OsO2 [P4_2/mnm]; MACE-MPA-0 (machine-learned potential); volume 10.9 Å³ per atom [expt.: volume 10.75 Å³/atom (diffraction)]
NbP2 [C2/m]; DFT (PBEsol); bulk modulus 167 GPa
zinc-blende GaSb, -3.6% isotropic strain within the (001) plane; DFT (PBEsol); density 5.814 g/cm³; mean distance to the nearest neighbour 2.612 Å; shortest distance from Sb to its first shell of neighbours 2.612 Å; longest distance from Sb to its first shell of neighbours 2.612 Å; strain normal to the (001) plane 3.142 % [expt.: unstrained GaSb (F-43m): density 5.619 g/cm³ (single crystal, 293 K)]
Zn2MgO3 [I-4m2], uniaxial [001] strain of +3%; DFT (PBEsol); mean electron mass 0.22 electron masses
wurtzite GaN, -2.25% isotropic strain within the (0001) plane; PBEsol+D3; energy relative to the unstrained cell 17.46 meV/atom; mean in-plane stress, positive in tension -10.53 GPa
GaInN2 [R3m]; HSE06 hybrid DFT; calculated smallest direct gap 1.302 eV [expt.: In0.5Ga0.5N (alloy, wurtzite, P63mc): band gap 1.75 eV (film, 295 K, optical absorption)]
4H-ZnS, initial structure: P63mc; DFT (PBE); energy relative to the zinc blende structure 1.43 meV/atom
delta-TiH2 [Fm-3m]; DFT (PBE); volume 7.2 Å³ per atom [expt.: volume 7.42 Å³/atom (diffraction)]
rock-salt SnAs; DFT (PBEsol); volume 23.4 Å³ per atom
half-Heusler NiTiSi; DFT-LDA; energy of formation -0.85 eV per atom
TiTaC2 [P4/mmm], (1+1) SL; DFT (PBEsol); resistivity at 300 K 13.6 μΩ cm
PdIr [P4/mmm]; DFT (PBE); volume 14.8 Å³ per atom
TaW2C3 [P-6m2]; SevenNet-0 (machine-learned potential); elastic constant C44 112.5 GPa; Poisson's ratio (Hill average) 0.338; longitudinal speed of sound in a polycrystal 5.795 km/s; transverse speed of sound in a polycrystal 2.865 km/s; elastic Debye temperature 430.8 K
AlPO4 [I-4]; DFT (PBEsol); lattice constant a 5.022 Å; lattice constant c 7.426 Å; density 2.163 g/cm³; mean distance to the nearest neighbour 1.579 Å [expt.: AlPO4 (phase not stated): density 2.56 g/cm³ (specific gravity)]
HfZrC2 [P4/mmm], on the lattice of HfTaC2; DFT (PBEsol); resistivity at 300 K 10.9 μΩ cm
AlScYN3 [P3m1]; DFT-LDA (remark: doubtful: it includes the strain energy of another functional's geometry); energy of formation -2.08 eV per atom